- La2AlRuO6 in P4/mmm: PET-OMat-S (machine-learned potential) average volume per atom 12 Å³ per atom
- TiAu<sub>2</sub> in I4/mmm: DFT-r2SCAN average volume per atom 17 Å³ per atom [measured: volume = 16.74 Å³/atom (diffraction)]
- gallium monotelluride (GaTe), atomically thin sheet, in-plane ε<sub>xx</sub> = ε<sub>yy</sub> = +0.75%: DFT (LDA) elastic strain energy 0.910 meV atom⁻¹, mean in-plane stress (σ<sub>xx</sub> + σ<sub>yy</sub>)/2 (negative in compression) 0.609 N/m
- magnesium monoxide (MgO) in P4<sub>2</sub>/mnm, under uniaxial strain of +2% in the [001] direction: LAK m<sub>h</sub>* (harmonic average over directions) 2.005 mₑ, elastic strain energy 2.741 meV atom⁻¹, σ<sub>uniaxial</sub> (tensile > 0) 2.743 GPa
- LuGa<sub>3</sub> in Pm-3m, under uniaxial strain of +1.5% in the [111] direction: BLYP (remark: without LO-TO splitting) top zone-centre optical mode 143 cm^-1
- YScInN<sub>3</sub> in P3m1: DFT-PBEsol lowest zone-center optical phonon frequency (negative if imaginary) 104.7 cm^-1, ⟨ε<sub>∞</sub>⟩ 9.397, directionally averaged long-wavelength refractive index 3.065
- MgCuP in Pnma, under +1.8% shear between [001] and [010]: DFT-PBE (remark: doubtful: the gap is so narrow that the bands may be crossed or inverted) calculated minimum vertical band gap 0.517 eV
- SiO2 in Pccn, +1.6% biaxial strain in the (100) plane, other dimensions held: DFT-PBEsol mean nearest-neighbour distance 1.627 Å, distance from silicon to the closest atom in its first coordination shell 1.624 Å, maximum distance from Si to its first-shell neighbors 1.633 Å